Calculated properties

As2O3 (arsenious oxide) (No. 135) was studied in GGA-PBE, where its formation enthalpy equals -0.95 eV/atom. As measured, As2O3 (P21/c) has a formation enthalpy of -654.7 kJ/mol, or -1.357 eV/atom (298.15 K, critical compilation of thermochemical measurements).